Computed values

crystal & space group & case & experiment & functional & remark & calculated band gap E_g [eV] \\
\hline
Ti₃Nb & Pmmn & - & Ti3Nb (phase not stated): band gap = 0 eV (a metal, no gap) & TASK & - & 0.00 \\
ZrNi₂Si₂ & I4/mmm & - & - & DFT-PBEsol & - & 0.00 \\
Y2PdPb & P21/m & - & - & OFR2 & - & 0.00 \\
scheelite-type BaMoO₄ & I4₁/a & - & optical gap = 4.3 eV (scheelite, powder, solid-state synthesis at 900 C, crystallite size 154 nm, UV-Vis absorption) & DD-r²SCANH & - & 7.04 \\
ZnSnO₃ & - & ultrathin sheet, parallel bilayer, O-on-Zn stacking & - & HSE12s & - & 0.50 \\
B₄SbAsP₂ & Pm & (1,1) superlattice & - & PBEsol+D3(BJ) & - & 0.21 \\
CdCN₂ & R3̄m & - & - & HSE03 & - & 3.38 \\
VRh & Cmmm & - & - & DFT-HSE06 & - & 0.00 \\
CaMgSbI & - & sheet, two layers, turned 180°, I over Ca & - & DFT-r2SCAN & - & 1.88 \\
Ti₂PSe₂ & - & ultrathin sheet, bilayer, parallel stacking, Se over Se & - & r²SCAN+D3(BJ) & - & 0.00 \\
RbKAuP & Ama2 & - & - & DFT-PBEsol & - & 0.86 \\
B8 AlAs & - & - & AlAs (F-43m): band gap = 2.17 eV (300 K, indirect) & sX-LDA & - & 0.00 \\
RbLaS₂ & R3̄m & - & RbLaS2 (R-3m): band gap = 3.84 eV (doped, band edge in photoluminescence excitation) & DFT-HSE06 & doubtful & 3.50 \\
BaSrCaMgCd₂Sb₂As₂ & Cm & (2,2) superlattice & - & DFT-HSE06 & - & 0.87 \\
AlB₂ & P6/mmm & - & - & DFT (LDA) & - & 0.00 \\
Zn₂SiGeP₂Sb₂ & P1 & (3,3) superlattice & - & DFT-HSE06 & - & 1.40 \\
K₂ZrTiO₆ & Cm & (1,1) superlattice & - & DFT (LDA) & - & 2.16 \\
Cs₂Cd₂PSb & P4mm & - & - & DFT-HSE06 & - & 0.51 \\
TaMoC₂ & P6̄m2 & (1,1) superlattice & - & DFT-r2SCAN & - & 0.00 \\
Hf4Ga2BC & R3m & 1 + 1 superlattice & - & DFT-HSE06 & - & 0.00 \\
SrCu3Si & P4/nmm & - & - & MS-PBEl & - & 0.00 \\
cubic Nb₃Sn & - & - & band gap = 0 eV (A15, a metal, no gap) & DFT-HSE06 & - & 0.00 \\
Rb₂Pt₃Se₂S₂ & Fmm2 & (1,1) superlattice & - & HSE06@PBE & - & 2.11 \\
Nb₂Al₃Pt₃ & Pmmm & (1,1) superlattice & - & DFT-HSE06 & - & 0.00 \\